First-principles data

GeSi3 (space group R3m, #160), (11-20)-oriented surface, 3.9 Å film, hydrogen-capped
functional: GGA-PBEsol
calculated band gap E_g: 2.0 eV

GeBiSbTe4 (space group Cm, #8), two-dimensional crystal, 2 layers
functional: PBE+rVV10L
remark: doubtful
WF: 5.2 eV

BaSi (space group Cmcm), (001) surface, 10.2 Å film
functional: GGA-PBEsol
near-Fermi-level density of states (DOS, window half-width ≈ 0.2 eV): 0.781 states/eV per atom

YLa (space group P-6m2, #187), (11-20)-oriented surface, 9.0 Å film
functional: SevenNet-l3i5 (machine-learned potential)
specific surface energy: 0.5 J/m²

chalcopyrite TlCuSe2
functional: GGA-PBEsol
lattice parameter a: 5.842 Å
lattice parameter c: 11.78 Å
ρ: 7.036 g cm⁻³
mean nearest-neighbour distance: 2.468 Å
shortest nearest-neighbor distance: 2.391 Å
measured: a = 5.844, c = 11.65 Å (chalcopyrite, L.T., 298 K), density = 7.11 g/cm³ (chalcopyrite, L.T.)

CuNaO (space group I4/mmm, #139)
functional: MACE-MPA-0 (machine-learned potential)
formation enthalpy: -1.1 eV atom⁻¹

Rb2KAsF6 (space group Fm-3m)
functional: PBEsol+D3(BJ)
remark: doubtful: it includes the strain energy of another functional's geometry
formation enthalpy: -2.6 eV atom⁻¹

GaSbP2 (space group Ima2, #46), (010)-oriented surface, 9.6 Å film
functional: GGA-PBEsol
mean nearest-neighbour distance: 2.391 Å
film thickness measured between the outermost atomic centers: 8.701 Å
shortest nearest-neighbor distance: 2.284 Å

cubic indium monophosphide (space group F-43m, #216), Pb substituting for In (PbIn), 1 in 27
functional: GGA-PBEsol
remark: doubtful
net μ_spin per cell: 0.493 μB
maximum local spin moment: 0.045 μB

Rb2OsBr6 (space group Fm-3m)
functional: r²SCAN
calculated band gap E_g: 0.0 eV

L10 FeNi (space group P4/mmm, #123), (110)-oriented surface, 7.0 Å film
functional: GGA-PBEsol
specific surface energy: 2.8 J/m²

gallium monosulfide (space group R-3m, #166)
functional: PBEsol+D3(BJ)
V/N: 21 Å³/atom
measured: GaS (P63/mmc): volume = 21.57 Å³/atom (diffraction)

RbCsO2 (space group Pmmn, #59)
functional: GGA-PBEsol
formation enthalpy: -1.1 eV atom⁻¹

InGaAlAs3 (space group P3m1)
functional: revPBE
incompressibility: 53 GPa

cupric selenate (space group Cmcm, #63)
functional: GGA-PBEsol
maximum local spin moment: 0.634 μB
measured: CuSeO4 (Pnma): ordered moment = 0.9 μB (for Cu, give or take 0.1, at 7.2 K, by neutron diffraction, on a powder)

Sn2SSe3 (space group Pc, #7), two-dimensional crystal, 2 layers
functional: PET-MAD-S 1.6+D3(BJ) (machine-learned potential)
cleavage energy: 0.3 J/m²